Calculated properties

DFT (PBE) gives trigonal Ga2AlAs3 (P3m1, trigonal) (-2.25% biaxial strain in the (0001) plane, other dimensions held) a computed smallest direct gap of 1.011 eV. HSE06@PBE gives tetragonal Cs2LiInCl6 (P4/mmm, tetragonal) (+0.8% biaxial strain in the (001) plane) a computed smallest direct gap of 2.559 eV. HSE06@PBE predicts that theta-Al2O3 (-4.5% biaxial strain in the (001) plane, other dimensions held) has a computed smallest direct gap of 7.684 eV. Experimentally, unstrained Al2O3 (R-3c) has a band gap of 8.8 eV. mBJ predicts that tetragonal PbTiO3 (+2.4% biaxial strain in the (001) plane) has a computed smallest direct gap of 2.364 eV. PBE0@PBE predicts that wurtzite GaP has a computed smallest direct gap of 2.698 eV. As measured, GaP (P63mc) has a band gap of 2.19 eV (nanostructure, film, 10 K, photoluminescence excitation). DFT (r2SCAN) gives rhombohedral In3GaAs4 (R3m, rhombohedral) (remark: doubtful: the gap is so narrow that the bands may be crossed or inverted) a computed smallest direct gap of 0.034 eV. As measured, In3GaAs4 (alloy, F-43m) has a band gap of 0.57 eV (13 K, photoluminescence). optB88-vdW predicts that hafnon (HfSiO4) (+3.6% uniaxial strain along [100], other dimensions held) has a computed smallest direct gap of 5.194 eV. HSE06+D3(BJ) gives cubic perovskite CsHgF3 (Pm-3m) (+1% biaxial strain in the (001) plane) a computed smallest direct gap of 4.398 eV. PBEsol0 predicts that orthorhombic Pb3ZrTi2O9 (Pmm2, orthorhombic) (+2% biaxial strain in the (001) plane) has a computed smallest direct gap of 4.304 eV. HSE06@PBE predicts that monoclinic AlTaO4 (Pc, monoclinic) has a computed smallest direct gap of 5.260 eV. HSE06@PBE predicts that cubic AlB3N4 (P-43m, cubic) has a computed smallest direct gap of 4.998 eV. DFT (r2SCAN) predicts that trigonal ScGaN2 (P3m1, trigonal) (on the lattice of ScInN2) has a computed smallest direct gap of 1.737 eV. GW (G₀W₀@PBE) predicts that tetragonal KLiHI (P4mm, tetragonal) (+3% biaxial strain in the (100) plane) has a computed smallest direct gap of 5.593 eV. HSE06@PBE predicts that tetragonal CsAgO (I4/mmm, tetragonal) (started as I4/m) has a computed smallest direct gap of 2.904 eV. GW (G₀W₀@LDA) predicts that trigonal HfSnS2Se2 (P3m1, trigonal) has a computed smallest direct gap of 1.787 eV. PBE+D3 gives orthorhombic KAgAlF5 (Pmmm, orthorhombic) (+1.12% shear strain between [001] and [100]) a computed smallest direct gap of 3.266 eV.